First-principles data

Formula  Space group  System  experiment  Functional  Remark  Result
TlHgCl₃  #62  -  band gap 2.74 eV (single crystal, 292 K, optical absorption edge)  HISS  -  calculated E_gap 4.08 eV
YZnIn₂  #123  neutral Y-on-In antisite, pure-element reservoirs, 32-atom supercell  -  r2SCAN+D3(BJ)  -  energy of formation 0.76 eV
Cd₅HgS₄Te₂  #1  neutral S-site vacancy (site 4 of 4), 24-atom supercell  -  DFT-HSE06  -  calculated maximum bandgap in the neighbourhood of the Fermi energy 1.439 eV; calculated ε(lowest unoccupied) − ε(highest occupied) 1.439 eV
Ni₃Ga₇  #229  Fe atom occupying a Ni lattice site, 1/12 substitution  -  DFT-HSE06  -  substitution energy E_sub 2.83 eV
Sr₂PdCuAs₄  #38  -  -  vdW-DF-cx  doubtful  density of electronic states g(E) within roughly 0.2 eV on either side of the Fermi level 0.382 states/eV per atom
Ta₃Nb₄  #139  Mo atom occupying a Ta lattice site (site 1 of 2), 1/15 substitution  -  DFT-HSE06  -  density of electronic states g(E) within roughly 0.4 eV on either side of the Fermi level 1.101 states/eV per atom
FeCoGa  #107  (100) surface plane, film 5.7 angstroms in thickness  -  BEEF-vdW  -  calculated E_gap 0.00 eV
CaAuBi  #36  neutral Au-site vacancy, 24-atom supercell  -  DFT-r2SCAN  -  avg. 1NN radial relaxation around the defect (+ outward, − inward) -0.102 Å; maximum host-atom displacement 0.274 Å
ordered ZnS₀.₇₅Te₀.₂₅  #38  neutral interstitial Zn, pure-element reservoirs, 32-atom supercell  -  DFT-r2SCAN  -  energy of formation 2.58 eV
TaVO₅  #129  Ti atom occupying a vanadium lattice site, 1/4 substitution  -  DFT-r2SCAN  -  net spin magnetic moment per cell 0.934 μB; maximum site-projected spin moment 0.090 μB
Pb₅CdS₆  #12  (100) surface plane, film 10.1 angstroms in thickness  -  DFT-r2SCAN  -  γ_surf 0.47 J/m2
In₂Sb₄Se₄Te₅  #8  -  -  SevenNet-0 (machine-learned potential)  doubtful: it includes the strain energy of another functional's geometry  formation enthalpy -0.26 eV/atom
InCdBr₃  #62  Te atom occupying a Br lattice site (2-fold site), 1/24 substitution  -  r2SCAN+rVV10  -  net spin magnetic moment per cell 1 μB; maximum site-projected spin moment 0.266 μB
rock salt InP  #225  Sn atom occupying a P lattice site, 1/27 substitution  -  DFT-PBEsol  doubtful  density of electronic states g(E) within roughly 0.4 eV on either side of the Fermi level 0.403 states/eV per atom
Ca₅Pd₄Au  #123  -  -  DFT-r2SCAN  doubtful  density of electronic states g(E) within roughly 0.2 eV on either side of the Fermi level 0.314 states/eV per atom
BaAl₄O₇  #15  neutral Al-site vacancy (site 2 of 2), pure-element reservoirs, 48-atom supercell  -  MACE-MPA-0 (machine-learned potential)  -  energy of formation 11.72 eV